Calculated properties

| Compound | Space group | Method | Remark | Result | observed |
|---|---|---|---|---|---|
| LiBa(CO3)F | P-6 | r2SCAN | without LO-TO splitting | highest-frequency Γ mode without LO–TO splitting 1437 cm⁻¹ | - |
| LiMnSb | P4/nmm | r²SCAN, averaged at 300 K | - | mean hole effective mass mh* 0.83 m0 | - |
| K2W4O13 | C2 | r2SCAN | - | net magnetization 0.00 μB/atom | - |
| NaLiZnS2 | P3m1 | HSE06 | - | calculated energy gap 3.07 eV | NaLiZnS2 (alloy, P-3m1): band gap = 3.41 eV (UV-Vis transmission) |
| CsSn2Br5 | I4/mcm | an independent-particle absorption spectrum (r²SCAN+rVV10, shifted to HSE06's gap) | - | birefringence Δn at 589 nm 0.134; refractive index n (λ = 589 nm) 2.30; calculated optical absorption edge minus bandgap 0.21 eV | - |
| inverse spinel Mg2SnO4 | Imma | r2SCAN | - | electron density-of-states effective mass 0.33 m0; effective electron mass mn* in the direction of lowest mass 0.32 m0; largest principal value of the conduction-band effective mass tensor 0.36 m0; interband spacing to the next-higher band at the electron band edge 2.44 eV; density of states effective mass of holes mdh 16.23 m0; hole effective mass in the lightest direction 1.08 m0 | - |
| Ti2BeAl2 | I4/mmm | r2SCAN | - | calculated energy gap 0.00 eV | - |
| BaHAt | P-6m2 | HSE06 | - | calculated energy gap 3.68 eV | - |